Calculated properties

AgCuZnSiTe4 [I-4] by r²SCAN (remark: without LO-TO splitting) -> highest phonon wavenumber at q = 0 (without LO–TO splitting) 340 cm⁻¹
SiSe2 [I-42d] by GGA-PBEsol -> E_f -0.41 eV/atom; vs lab value: SiSe2 (Ibam): formation enthalpy = -180 kJ/mol (298 K, thermochemical tables)
rhombohedral LaFeO3 [R-3c] by GGA-PBEsol -> magnetic moment per atom 0.58 μB per atom; vs lab value: LaFeO3 (orthorhombic perovskite, Pnma): saturation moment per atom = 0.0088 μB (single crystal, in a saturating field, weak ferromagnetic moment of canted antiferromagnet)
AlS [Pnnm] by DSH -> theoretical energy band gap 3.01 eV
KClF2 [P6_3/mmc] by DFT-LDA (remark: without LO-TO splitting) -> highest phonon wavenumber at q = 0 (without LO–TO splitting) 636 cm⁻¹
K4IBrCl2F4 [Amm2], ε_biax = -4.5% in the (001) plane, all other strains zero by r²SCAN -> E(ε) − E(0) 18.55 meV per atom, average in-plane stress (σxx + σyy)/2 (tensile > 0) -3.127 GPa
Sn3Si4C3 [Cm] by MACE-MPA-0 (machine-learned potential) -> E_f 0.30 eV/atom
VWMoRu [F-43m] by GGA-PBEsol -> E_f -0.06 eV/atom
ordered ZrTiGe0.5Si0.5 [P4mm] by HSE -> E_f -0.83 eV/atom
Cs2AuSb [Cmcm] by GGA-PBEsol -> volume 40.3 Å3/atom
MgPb4Se5 [R3m] by rev-vdW-DF2 (remark: doubtful: the cell isn't fully relaxed) -> theoretical energy band gap 0.59 eV
BaMgO2 [Pnma] by rigid-ion Morse (force field) (remark: without LO-TO splitting) -> highest phonon wavenumber at q = 0 (without LO–TO splitting) 715 cm⁻¹